Computed values

[PBEsol] kappa-Al2O3: calculated direct band gap = 4.947 eV [experiment: Al2O3 (α (sapphire), R-3c): band gap = 8.8 eV]
[HSE06@PBE] HfZrSi2O8 (I-4m2), +1.2% axial strain in the [100] direction: calculated direct band gap = 7.156 eV
[PBE+D3(BJ)] Mg2PBr (R3m), same cell size and shape as Mg2AsBr: calculated direct band gap = 0.446 eV
[PBEsol] KLiTe (P4/nmm), -2% biaxial strain in the (001) plane: calculated direct band gap = 2.498 eV
[HSE06@PBE] YAuOS (P3m1): calculated direct band gap = 2.429 eV
[HSE06] Ga6AlP2As5 (R3m): calculated direct band gap = 1.707 eV
[HSE06@PBE] K3As (Fm-3m), (110) plane strained biaxially by +2%: calculated direct band gap = 1.184 eV
[GW (G0W0 from PBE)] TiO2-II (Pbcn), -1.5% uniaxial strain along [001]: calculated direct band gap = 4.276 eV [experiment: unstrained TiO2 (anatase, I41/amd): smallest direct gap = 3.5 eV]
[PBE] Zn2STe (R3m): calculated direct band gap = 0.370 eV
[r2SCAN+rVV10] MoSeTe (P-3m1), (0001) plane strained biaxially by +2%: calculated direct band gap = 1.200 eV
[GW (G0W0 from PBE)] Li2NbVF6 (R3) (remark: doubtful): calculated direct band gap = 0.844 eV
[PBE] BN, 2D slab, +3% in-plane biaxial strain: calculated direct band gap = 4.437 eV
[HSE06@PBE] SnPbSTe (Pmn21): calculated direct band gap = 1.014 eV
[HSE06@PBE] SnMgO2 (P4/nmm): calculated direct band gap = 2.782 eV
[PBE+rVV10L] Y3InN4 (Pm-3m), same cell size and shape as Sc3InN4: calculated direct band gap = 0.598 eV
[RPBE] MoSeS (P-6m2): calculated direct band gap = 1.432 eV
[PBE] cubic SbNa3: calculated direct band gap = 0.385 eV [experiment: SbNa3 (hexagonal, Na3As type, P63/mmc): band gap = 1.1 eV (n-type)]
[GW (G0W0 from PBE)] PbSiC2 (P3m1), (10-10) plane strained biaxially by -1%: calculated direct band gap = 1.248 eV
[GW (G0W0 from PBE)] YGaP2 (P3m1), same cell size and shape as InGaP2: calculated direct band gap = 1.843 eV
[HSE06@PBE] rutile SnO2 (P42/mnm), -2% biaxial strain in the (001) plane: calculated direct band gap = 2.549 eV [experiment: unstrained SnO2 (rutile, P42/mnm): band gap = 3.8 eV (powder, UV-vis-NIR diffuse reflectance)]
[PBE] ZrWO5 (I4mm), at 20 GPa: calculated direct band gap = 1.641 eV
[HSE06] In3ScN4 (R3m): calculated direct band gap = 1.353 eV
[LDA] Al3P2As (Imm2): calculated direct band gap = 1.438 eV
[LDA] CdSnO2 (P4/nmm), external pressure of 1 GPa: calculated direct band gap = 1.285 eV
[GW (G0W0 from PBE)] B3 AlP, +1.5% axial strain in the [001] direction: calculated direct band gap = 4.246 eV [experiment: unstrained AlP (F-43m): smallest direct gap = 3.62 eV]
[GW (G0W0 from PBE)] moschelite (HgI): calculated direct band gap = 2.704 eV
[GW (G0W0 from PBEsol)] ZrSn2GeO8 (Cmm2): calculated direct band gap = 3.529 eV
[PBE0@PBE] MgCdGeSiO6 (R3), (0001) plane strained biaxially by -1.5%: calculated direct band gap = 6.016 eV
[HSE06@PBE] Mg5HgSTe2Se3 (Cm), +2.4% biaxial strain in the (100) plane: calculated direct band gap = 2.063 eV
[PBEsol0] SiGe (P3m1): calculated direct band gap = 1.530 eV
[r2SCAN] CdSeO4 (F-43m), external pressure of 1.5 GPa: calculated direct band gap = 3.204 eV
[B3LYP] rock-salt MgS (Fm-3m): calculated direct band gap = 5.200 eV